PET-OMAD-S (machine-learned potential) predicts that cubic SrPb3Se4 (space group Pm-3m) has a volume of 28.8 Å³/atom. DFT (r2SCAN) predicts that δ-TiH2 (space group Fm-3m) (at 3 GPa) has a volume of 7.0 Å³/atom. In experiments on TiH2 (Fm-3m) at ambient pressure, the volume is 7.25 Å³/atom (diffraction). PET-MAD-S 1.6 (machine-learned potential) gives trigonal CaMg2As2 (space group P-3m1) (biaxially strained by -0.75% in the (0001) plane) a volume of 23.1 Å³/atom. As measured, unstrained CaMg2As2 (P-3m1) has a volume of 23.26 Å³/atom (diffraction). DFT (r2SCAN) gives L12 Ag3In a volume of 18.3 Å³/atom. In experiments on it, the volume is 17.79 Å³/atom (diffraction). PET-OMat-S (machine-learned potential) predicts that Ti2CSn MAX phase (space group P63/mmc) (+1% uniaxial strain along [0001]) has a volume of 15.2 Å³/atom. DFT (PBEsol) gives trigonal Ba3ZnCd2 (space group P-3m1) a volume of 34.5 Å³/atom. DFT (r2SCAN) gives antifluorite Mg2Sn (space group Fm-3m) (biaxially strained by -1.5% in the (001) plane) a volume of 25.2 Å³/atom. Experimentally, unstrained Mg2Sn (Fm-3m) has a volume of 25.73 Å³/atom (diffraction). DFT (PBE) predicts that trigonal AlBN2 (space group P3m1) ([1-100] axis strained uniaxially by -1.5%) has a volume of 8.3 Å³/atom. SevenNet-0 (machine-learned potential) predicts that rock-salt SnAs (space group Fm-3m) (+2% uniaxial strain along [001]) has a volume of 25.2 Å³/atom. DFT (r2SCAN) gives rock-salt PbSe ([001] axis strained uniaxially by +3.6%) a volume of 30.2 Å³/atom. When unstrained PbSe (Fm-3m) is measured, the volume is 28.45 Å³/atom (120 K, diffraction). optB88-vdW gives hexagonal Nb3ZrN4 (space group P-6m2) a volume of 11.1 Å³/atom. SevenNet-0 (machine-learned potential) predicts that β-Sn (space group I4_1/amd) (biaxially strained by +1.5% in the (001) plane) has a volume of 29.3 Å³/atom. When unstrained Sn (I41/amd) is measured, the volume is 27.06 Å³/atom (298 K, diffraction). DFT (PBEsol) gives cubic SrF2 (space group Fm-3m) (biaxially strained by +0.75% in the (110) plane) a volume of 16.1 Å³/atom. Measurements on unstrained SrF2 (Fm-3m) find a volume of 15.54 Å³/atom (diffraction). DFT (r2SCAN) predicts that RhIrAl2 (space group P4/mmm) has a volume of 13.3 Å³/atom. MACE-MPA-0 (machine-learned potential) gives rutile GeO2 (space group P4_2/mnm) (initially in the rutile phase) a volume of 9.7 Å³/atom. When it is measured, the volume is 9.26 Å³/atom (diffraction). DFT (r2SCAN) predicts that trigonal HfMoN (space group P3m1) has a volume of 13.7 Å³/atom.